{"formula": "tetragonal Al6RuNiRh4", "sg": "I4/mmm", "xc": "PET-OMat-S (machine-learned potential)", "volume [Å³ per atom]": 13.3}
{"formula": "PdPt5Fe2", "sg": "I4/mmm", "xc": "BEEF-vdW", "remark": "not the ground state", "volume [Å³ per atom]": 15.2}
{"formula": "cubic CoMnZrGe", "sg": "F-43m", "case": "under biaxial strain of -1.5% in the (001) plane", "xc": "r²SCAN", "volume [Å³ per atom]": 13.3}
{"formula": "Na3AgBr3I", "sg": "Pm-3m", "xc": "GGA-PBEsol", "volume [Å³ per atom]": 26.4}
{"formula": "orthorhombic Si2CSn", "sg": "Fmm2", "xc": "PET-MAD-S 1.6 (machine-learned potential)", "volume [Å³ per atom]": 18.5}
{"formula": "Ti2C", "sg": "P-31m", "xc": "GGA-PBEsol", "volume [Å³ per atom]": 12.7}
{"formula": "orthorhombic Zr2Mo3HfC2N4", "sg": "Amm2", "xc": "HSE", "volume [Å³ per atom]": 11.1}
{"formula": "CaTlO6I", "sg": "P312", "xc": "MACE-MPA-0 (machine-learned potential)", "volume [Å³ per atom]": 14.7}
{"formula": "vacancy-ordered double perovskite TiCs2Cl6", "xc": "mBEEF", "volume [Å³ per atom]": 32.1, "lab value": "volume = 29.64 Å³/atom (diffraction)"}
{"formula": "rhombohedral PbVO2", "sg": "R-3m", "xc": "HISS", "volume [Å³ per atom]": 14.3}
{"formula": "matlockite-type PbFBr", "xc": "r²SCAN", "volume [Å³ per atom]": 22.5, "lab value": "volume = 22.10 Å³/atom (diffraction)"}
{"formula": "monoclinic InTl2KBr4", "sg": "P2/m", "xc": "PET-OMat-S (machine-learned potential)", "volume [Å³ per atom]": 38.3}
{"formula": "monoclinic TiPbO3", "sg": "P21/m", "case": "under biaxial strain of -3% in the (100) plane", "xc": "GGA-PBEsol", "volume [Å³ per atom]": 14.6, "lab value": "unstrained TiPbO3 (P4mm): volume = 12.68 Å³/atom (298 K, diffraction)"}
{"formula": "trigonal SnCa2Te3", "sg": "P-3m1", "xc": "GGA-PBEsol", "remark": "doubtful: it relaxed to a cell whose proportions differ from the given one's by over 8%", "volume [Å³ per atom]": 31.5}
{"formula": "cubic AgW3", "sg": "Pm-3m", "xc": "SCAN", "volume [Å³ per atom]": 15.5}
{"formula": "rhombohedral CuIr", "sg": "R-3m", "xc": "MACE-MPA-0 (machine-learned potential)", "volume [Å³ per atom]": 13.4}
{"formula": "tetragonal GaNaTe2", "sg": "I4/mcm", "xc": "r²SCAN", "volume [Å³ per atom]": 29.1}
{"formula": "MgSnO3", "sg": "P21/m", "case": "+1.5% biaxial strain in the (001) plane", "xc": "optB88-vdW", "volume [Å³ per atom]": 14.2}
{"formula": "rock-salt MgTe", "case": "under 0.5 GPa", "xc": "SCAN", "volume [Å³ per atom]": 26.0, "lab value": "MgTe (P63mc) at ambient pressure: volume = 32.42 Å³/atom (diffraction)"}
{"formula": "orthorhombic Zn2AsN3", "sg": "Cmc21", "xc": "PET-OMAD-S (machine-learned potential)", "volume [Å³ per atom]": 11.6}
{"formula": "tetragonal AlPdCaSi2", "sg": "I-4m2", "xc": "SevenNet-l3i5 (machine-learned potential)", "volume [Å³ per atom]": 17.8}
{"formula": "monoclinic PdGeS4", "sg": "P2/m", "case": "under 4 GPa", "xc": "rVV10", "remark": "doubtful: it relaxed to a cell whose proportions differ from the given one's by over 8%", "volume [Å³ per atom]": 18.5}
{"formula": "monoclinic ordered Ga0.75Al0.25P0.25Sb0.75", "sg": "Cm", "xc": "GGA-PBEsol", "volume [Å³ per atom]": 26.3}
{"formula": "trigonal ZrHf2S4Te2", "sg": "P3m1", "xc": "optB88-vdW", "volume [Å³ per atom]": 25.2}
{"formula": "HfPdAl2", "sg": "P4/mmm", "xc": "rev-vdW-DF2", "volume [Å³ per atom]": 16.5}
{"formula": "tetragonal SnLaZn", "sg": "P4/nmm", "xc": "optB86b-vdW", "volume [Å³ per atom]": 25.8}
{"formula": "tetragonal HgAg2GeSe4", "sg": "I-4", "xc": "HISS", "volume [Å³ per atom]": 26.4}
{"formula": "hexagonal PdLaSi", "sg": "P-6m2", "xc": "AM05", "volume [Å³ per atom]": 21.7}
{"formula": "triclinic ZnAgCuSiSTe3", "sg": "P1", "xc": "HISS", "volume [Å³ per atom]": 25.7}
{"formula": "orthorhombic NiIrWV", "sg": "Pmmm", "xc": "vdW-DF-cx", "volume [Å³ per atom]": 13.3}
{"formula": "monoclinic SrClI", "sg": "C2/m", "xc": "rVV10", "volume [Å³ per atom]": 36.4}
{"formula": "InGa3AlP5", "sg": "R3m", "xc": "r²SCAN", "volume [Å³ per atom]": 21.4}